Task: estimate the GGA-PBEsol result for a Fe2Ni(1 1 0) slab (I4/mmm) (3.5 Å film).
Answer: work function 4.62 eV

Q: What does GGA-PBEsol give for an In3PAs2(1 0 0) slab (I-4m2) (4.3 Å film)?
A: The surface energy is 0.49 J/m².

Task: estimate the DFT-LDA result for a 2D slab of VFeBr6 (R3) (2 layers) (remark: not the ground state).
Answer: work function 6.00 eV

Q: What does GGA-PBE give for a Sn3SeTe2(11-20) slab (P-3m1) (8.9 Å film)?
A: The surface energy is 0.20 J/m².

Task: estimate the GGA-PBEsol result for the neutral V_Ti defect (site 2 of 2) in ordered Zr0.25Ti0.75O2 (C222) (36-atom cell).
Answer: net spin moment of the cell 4.001 μB and largest spin moment on one atom 0.772 μB

Q: What does DFT-LDA give for a ZrTi5N6(0 1 0) slab (C2/m) (4.6 Å film)?
A: The work function is 3.79 eV.

Q: What does PBE+D3(BJ) give for a SnPbGe2(11-20) slab (P3m1) (8.9 Å film)?
A: The ionization energy is 4.41 eV.

Q: What does WC give for a (110) film of ScNbGa2 (about 8 Å thick, with Hf for the outermost Nb)?
A: The density of states within about 0.2 eV of the Fermi level is 0.780 states/eV per atom.

Task: estimate the SCAN result for ordered CsAuI1.5Cl1.5 (Fmm2) (remark: doubtful: it includes the strain energy of another functional's geometry).
Answer: formation energy -1.11 eV per atom

Q: What does DFT-LDA give for a wurtzite magnesium telluride(11-20) slab (11.4 Å film) (remark: doubtful: it includes the strain energy of another functional's geometry)?
A: The surface energy is 0.43 J/m².

Q: What does optB88-vdW give for an ordered Ge0.5Si0.5O2(1 0 0) slab (P-421m) (8.5 Å film)?
A: The calculated band gap is 3.05 eV.

Task: estimate the MS2 result for a neutral P vacancy in B4SbP3 (P-43m) (32-atom cell, from the pure elements) (remark: doubtful: it includes the strain energy of another functional's geometry).
Answer: formation energy 5.66 eV

Experiment gives bulk In (I4/mmm) a band gap of 0 eV (a metal, no gap).
Task: estimate the rSCAN result for the (0001) surface of indium metal (In) (P63/mmc) (19.0 Å film).
Answer: calculated band gap 0.00 eV

Task: estimate the MACE-MPA-0 (machine-learned potential) result for RuCoGeSi (P21).
Answer: formation energy -0.41 eV per atom

Q: What does PBE+D3(BJ) give for the neutral V_Se defect (site 4 of 4) in ordered W0.5Mo0.5SSe (P3m1) (36-atom cell)?
A: The mean outward shift of the defect site's first shell of neighbours is -0.028 Å and the largest shift of a host atom is 0.037 Å.

Q: What does HSEsol give for a thin (0001)-oriented layer of Cu3Sn (about 8 Å thick)?
A: The calculated band gap is 0.00 eV.

Q: What does optB86b-vdW give for the As_Se defect (site 1 of 6) in HfZrSnSe6 (P3m1) (1 in 24) (remark: doubtful: the moment doesn't fit the electron count, so bands are partly filled on this k-mesh)?
A: The net spin moment of the cell is 0.889 μB and the largest spin moment on one atom is 0.160 μB.

Q: What does r²SCAN give for Pd5AuAl9 (P31m) (far pair)?
A: The density of states within about 0.4 eV of the Fermi level is 0.205 states/eV per atom and the interaction energy of the pair (negative for attraction) is 0.059 eV.

Q: What does r²SCAN give for the (001) surface of Ta3Ge4Si2 (C222) (13.3 Å film)?
A: The density of states within about 0.2 eV of the Fermi level is 0.616 states/eV per atom.

Q: What does PBE+U give for Fe substituting for Ti in SrCaTi2O6 (Cmcm) (25% Fe)?
A: The net spin moment of the cell is 4 μB and the largest spin moment on one atom is 3.590 μB.

Task: estimate the HSE result for a 2D slab of GeSb2Se4 (R3m) (1 layer) (remark: doubtful).
Answer: ionization energy 5.00 eV

Task: estimate the r2SCAN+D3(BJ) result for InGa2Al3N6 (P31m).
Answer: static dielectric constant 9.2

Q: What does rev-vdW-DF2 give for a sheet of NbSTe (R3m) (4 layers)?
A: The density of states within about 0.2 eV of the Fermi level is 1.086 states/eV per atom.

Q: What does optB88-vdW give for the P_Ge defect in ordered TiPtGe0.5Si0.5 (P-4m2) (1 in 4) (remark: doubtful: it includes the strain energy of another functional's geometry)?
A: The substitution energy is 0.68 eV.

Q: What does DFT-LDA give for the Sn_Sb defect in chromium diantimonide (CrSb2) (Pnnm) (1 in 16) (remark: not the ground state; doubtful: it includes the strain energy of another functional's geometry)?
A: The substitution energy is 0.37 eV.

Task: estimate the PBE+D3(BJ) result for the neutral C_i defect in TiVI6 (P-31m) (24-atom cell).
Answer: largest shift of a host atom 0.892 Å

Measurements on bulk AlP (F-43m) find a smallest direct gap of 3.62 eV (experimental value from Madelung's handbook).
Task: estimate the PBE0@PBE result for a zinc-blende aluminum monophosphide(1 1 0) slab (F-43m) (9.7 Å film).
Answer: calculated smallest direct gap 2.682 eV

Q: What does rev-vdW-DF2 give for the neutral V_S defect (site 1 of 3) in Ta2PdS6 (C2/m) (27-atom cell)?
A: The mean outward shift of the defect site's first shell of neighbours is 0.140 Å and the largest shift of a host atom is 0.275 Å.

Q: What does GGA-PBE give for an Al2Cd(1 0 0) slab (I4/mmm) (6.1 Å film)?
A: The work function is 4.31 eV.

Q: What does WC give for NbVN2 (P3m1) (remark: doubtful: it includes the strain energy of another functional's geometry)?
A: The formation energy is -1.13 eV per atom.

Task: estimate the rSCAN result for a 2D slab of WMo2S4Se2.
Answer: ionization energy 5.85 eV

Task: estimate the GGA-PBEsol result for Pb substituting for Ag (site 1 of 2) in Ag3Sb (Pmmn) (4.17% Pb).
Answer: density of states within about 0.4 eV of the Fermi level 0.268 states/eV per atom